First-principles data

According to optB86b-vdW, Ba2CaUO6 (Fm-3m, No. 225) (remark: doubtful) has a hole effective mass (harmonic mean over directions) of 1.787 mₑ.
According to HSE06, Li2ReBr6 (P-31m, No. 162) (remark: not the ground state) has a computed band gap of 2.52 eV.
According to r2SCAN+D3(BJ), Se2I (C2/m, No. 12) has an atomic volume of 31.5 Å^3/atom.
At the PET-OMat-S (machine-learned potential) level, K4Cd4As2BiSb (I4mm) (-2.4% biaxial strain in the (110) plane) shows a strain energy per atom of 5.383 meV atom⁻¹ and a mean in-plane normal stress in the tension-positive convention of -1.202 GPa.
According to r2SCAN+D3(BJ), C3H9ClSi (P2_1/m, No. 11) (+5.4% shear strain between [001] and [010]) (remark: doubtful) has a hole effective mass (harmonic mean over directions) of 2.179 mₑ.
According to PBEsol, ScSiNO2 (Imma) has a m_e* of 0.85 mₑ.
At the OFR2 level, MgY2Ni4Si3 (P-4m2) shows an electronic density of states near the Fermi level (within about 0.2 eV) of 0.602 states/eV per atom.
According to GW (G0W0 from PBE), GaAlPAs (P3m1, No. 156) (-1.5% biaxial strain in the (0001) plane) has a computed band gap of 1.59 eV.
According to r2SCAN+rVV10, Pd6AgAl2 (Fmmm, No. 69) has a ΔH_f of -0.54 eV/atom.
According to PBEsol, Be2Zn3Se5 (R3m, No. 160) has a hole effective mass (harmonic mean over directions) of 0.325 mₑ.
At the HSE06+D3(BJ) level, Sn2Ta2SSe7 (P3m1, No. 156) (-1.6% biaxial strain in the (0001) plane) shows a computed band gap of 0.00 eV.
According to PBEsol, Cs2SiAsP (Ima2, No. 46) has a hole effective mass (harmonic mean over directions) of 0.676 mₑ.
According to PET-OMAD-S+D3(BJ) (machine-learned potential), C9H11ClN2O (P-1, No. 2) (at 2 GPa) has an atomic volume of 8.5 Å^3/atom. As measured, C9H11ClN2O (P-1) at ambient pressure has a volume of 10.41 Å³/atom (293 K, diffraction).
According to DD-r2SCANH, BaPdO3 (P6_3/mmc, No. 194) has a computed lowest direct bandgap of 4.037 eV.
At the PBEsol level, Bi6O8S (R-3, No. 148) shows a median optical transition energy E_med of 4.782 eV.
According to HSE06, Sr2GaNbO6 (I4/m, No. 87) has a ΔH_f of -2.84 eV/atom.
At the SevenNet-l3i5 (machine-learned potential) level, Ba3Tb2O5Cl2 (I4/mmm, No. 139) (+1.2% biaxial strain in the (110) plane) shows a strain energy per atom of 2.268 meV atom⁻¹ and a mean in-plane normal stress in the tension-positive convention of 1.390 GPa.
At the PBEsol level, WPdNi2Ge2 (P4mm, No. 99) (+2.25% shear strain between [110] and [001]) shows an electronic density of states near the Fermi level (within about 0.2 eV) of 0.771 states/eV per atom, a strain energy per atom of 1.088 meV atom⁻¹ and a τ_shear of 1.158 GPa.
According to r2SCAN, CoIn3 (P4_2/mnm, No. 136) (+1.5% uniaxial strain along [110]) has a mean transverse normal strain of -0.435 %.
At the PBEsol level, elpasolite Cs2NaYBr6 (Fm-3m) (+1.6% biaxial strain in the (001) plane) shows a calculated density of 3.930 g/cc, an average nearest-neighbor distance of 3.012 Å, a minimum first-shell coordination distance d_min of Cs of 3.987 Å, a longest Cs–X distance (X = first-shell neighbor) of 4.031 Å and an ε_⊥ (normal to the (001) plane) of -0.664 %. When Cs2NaYBr6 (Fm-3m) is measured, the density is 3.9 g/cm³ (Ce-doped).
According to PBEsol, Zr2NiGa3 (R-3m, No. 166) has a ΔH_f of -0.61 eV/atom.
According to HSE06, La4PdPtN4 (Cmmm, No. 65) (remark: doubtful: it includes the strain energy of another functional's geometry) has a ΔH_f of -1.37 eV/atom.
According to vdW-DF, Ti3GaC (Pm-3m) (+3% biaxial strain in the (001) plane) has an electronic density of states near the Fermi level (within about 0.2 eV) of 0.793 states/eV per atom, a strain energy per atom of 25.78 meV atom⁻¹ and a mean in-plane normal stress in the tension-positive convention of 8.458 GPa.
At the r2SCAN+D3(BJ) level, C4Cl3CoO4Pb (R3) shows a calculated density of 3.074 g/cc, an average nearest-neighbor distance of 1.588 Å, an a-axis length of 9.917 Å, a length of lattice vector c of 9.219 Å and a mean distance d_avg of the 4 nearest atoms from the Pb site of 2.482 Å.